DFT results

Nd2Zr3O9 in P-1, triclinic; r2SCAN (remark: without LO-TO splitting); ω_max(Γ) 776 cm⁻¹
ordered CuBTe0.5Se1.5 in P21, monoclinic; HSE06 (remark: without LO-TO splitting); ω_max(Γ) 637 cm⁻¹
BiGaO3 in R3c, rhombohedral; r2SCAN (remark: without LO-TO splitting); ω_max(Γ) 690 cm⁻¹
SrBi2O4 in R-3m; HSE06+D3 (remark: without LO-TO splitting); ω_max(Γ) 718 cm⁻¹
CuAl4O8H3 in R-3m; r2SCAN (remark: without LO-TO splitting); ω_max(Γ) 1980 cm⁻¹
cubic AlN in F-43m, cubic; r2SCAN (remark: without LO-TO splitting); ω_max(Γ) 664 cm⁻¹; vs lab value: AlN (F-43m): highest zone-centre phonon 646 cm⁻¹ (film, infrared spectroscopic ellipsometry)
PHF4 in P21/c; r2SCAN+rVV10 (remark: without LO-TO splitting); ω_max(Γ) 2632 cm⁻¹
Ba3Zn7O10 in Pnnm, orthorhombic; r2SCAN (remark: without LO-TO splitting); ω_max(Γ) 660 cm⁻¹
10H-SiC in P3m1; r2SCAN (remark: without LO-TO splitting); ω_max(Γ) 965 cm⁻¹; vs lab value: SiC (3C (zinc blende), F-43m): highest zone-centre phonon 797.5 cm⁻¹ (292 K, FTIR reflectance)
CsSb2I7 in Fmm2, orthorhombic; r2SCAN+rVV10 (remark: without LO-TO splitting); ω_max(Γ) 189 cm⁻¹
TiVO3 in R3c; r2SCAN+U (remark: without LO-TO splitting); ω_max(Γ) 644 cm⁻¹
NiHfO3 in R-3; r2SCAN+U (remark: without LO-TO splitting); ω_max(Γ) 679 cm⁻¹
LiMgAlP2 in I-4; r2SCAN (remark: without LO-TO splitting); ω_max(Γ) 468 cm⁻¹
NaSmRhTaO6 in P21/m, monoclinic; r2SCAN (remark: without LO-TO splitting); ω_max(Γ) 924 cm⁻¹
ScAl7P8 in P-4m2, tetragonal; r2SCANh (remark: without LO-TO splitting); ω_max(Γ) 493 cm⁻¹
LiCaPO4 in P63, hexagonal; r2SCAN (remark: without LO-TO splitting); ω_max(Γ) 1142 cm⁻¹
Ba2Ti2GeO8 in Cmm2; r2SCAN (remark: without LO-TO splitting); ω_max(Γ) 904 cm⁻¹
columbite NiNb2O6; r2SCAN+U (remark: without LO-TO splitting); ω_max(Γ) 878 cm⁻¹; vs lab value: highest zone-centre phonon 882 cm⁻¹ (columbite, orthorhombic, powder, 300 K, micro-Raman)
MgFeP2O7 in P-1, triclinic; r2SCAN+U (remark: without LO-TO splitting); ω_max(Γ) 1171 cm⁻¹
double perovskite Ba2ScTaO6 in Fm-3m; r2SCAN (remark: without LO-TO splitting); ω_max(Γ) 812 cm⁻¹
La2B8O15 in P2/c, monoclinic; r2SCAN (remark: without LO-TO splitting); ω_max(Γ) 1288 cm⁻¹
ordered Sr0.5Ca0.5TaNbO6 in P2/c, monoclinic; r2SCANh (remark: without LO-TO splitting); ω_max(Γ) 922 cm⁻¹
BaSrScTaO6 in I-4, tetragonal; r2SCAN (remark: without LO-TO splitting); ω_max(Γ) 828 cm⁻¹
Ba2HfTa2O6(BO3)2 in R-3, rhombohedral; r2SCANh (remark: without LO-TO splitting); ω_max(Γ) 1265 cm⁻¹
BSO4F in R3, rhombohedral; r2SCAN (remark: without LO-TO splitting); ω_max(Γ) 1404 cm⁻¹
Ga2AlV3O12 in C2/m, monoclinic; r2SCAN+U (remark: without LO-TO splitting); ω_max(Γ) 974 cm⁻¹
KBa2SiO4F in I4/mcm, tetragonal; r2SCAN (remark: without LO-TO splitting); ω_max(Γ) 897 cm⁻¹
Li2Ta2OSF8 in P4/n, tetragonal; r2SCANh (remark: without LO-TO splitting); ω_max(Γ) 919 cm⁻¹
Na3(CN2)(N3) in Pm-3m, cubic; r2SCAN (remark: without LO-TO splitting); ω_max(Γ) 2111 cm⁻¹
Na3Li2Cu3Ti4O12 in P-1, triclinic; r2SCAN+U (remark: without LO-TO splitting); ω_max(Γ) 746 cm⁻¹
MgAl2Ti3O10 in Amm2, orthorhombic; HSE06 (remark: without LO-TO splitting); ω_max(Γ) 845 cm⁻¹
CaHf(BO3)2 in R-3, rhombohedral; r2SCAN (remark: without LO-TO splitting); ω_max(Γ) 1252 cm⁻¹